Calculated properties

* Ni6InTe2 (space group I-4m2): r2SCAN+rVV10 cell volume per atom 15.7 A^3/atom
* monoclinic V12NiCa3O32 (space group C2/m): r2SCAN+U cell volume per atom 12.9 A^3/atom
* orthorhombic HgCsSbSe3 (space group Cmc21), non-spin-polarized: HSEsol cell volume per atom 32.0 A^3/atom
* rhombohedral InGeTe2 (space group R-3m): r2SCAN+rVV10 cell volume per atom 27.8 A^3/atom
* cubic K3SbS3 (space group P213): r²SCAN cell volume per atom 30.5 A^3/atom
* monoclinic Bi4PbS7 (space group C2/m): r²SCAN cell volume per atom 26.8 A^3/atom
* orthorhombic PtLaSr2 (space group Pnma): r²SCAN cell volume per atom 36.8 A^3/atom
* orthorhombic Co5Ti6 (space group Cmmm): r²SCAN cell volume per atom 14.0 A^3/atom
* cubic VTi7N8 (space group Fm-3m): GGA-PBEsol cell volume per atom 9.2 A^3/atom
* trigonal Cr2AlO6 (space group P321): r²SCAN cell volume per atom 9.0 A^3/atom
* orthorhombic Sn3CoFe2 (space group Cmmm): r²SCAN cell volume per atom 18.2 A^3/atom
* tetragonal AlW2 (space group I4/mcm), non-spin-polarized: r²SCAN cell volume per atom 15.2 A^3/atom
* Zr5Sb3 (space group P63/mcm): r²SCAN cell volume per atom 22.6 A^3/atom
* orthorhombic WMg3N4 (space group Pmn21): r2SCAN+rVV10 cell volume per atom 12.8 A^3/atom
* Cu3VSe4 (space group P-43m): HSE cell volume per atom 22.7 A^3/atom
* Ba3Hf2O7 (space group I4/mmm): r²SCAN cell volume per atom 15.8 A^3/atom
* CuCdVO4 (space group Cmcm): r2SCAN+rVV10 cell volume per atom 12.3 A^3/atom; vs observed: volume 12.72 Å³/atom (diffraction)
* orthorhombic InSc3S6 (space group Fdd2): r2SCAN+rVV10 cell volume per atom 21.4 A^3/atom
* cubic SnPdMgLi (space group F-43m): r²SCAN cell volume per atom 16.8 A^3/atom; vs observed: volume 16.54 Å³/atom (diffraction)
* double perovskite WMnBa2O6: r2SCANh cell volume per atom 13.8 A^3/atom
* orthorhombic AlSc3Si2 (space group Cmcm): r²SCAN cell volume per atom 19.1 A^3/atom
* tetragonal ZnNdSbO (space group P4/nmm): r2SCAN+rVV10 cell volume per atom 20.5 A^3/atom
* orthorhombic Ni3Y4Ge (space group Pmm2): r²SCAN cell volume per atom 20.9 A^3/atom
* ZrNi5B2 (space group P21/m): r²SCAN cell volume per atom 10.4 A^3/atom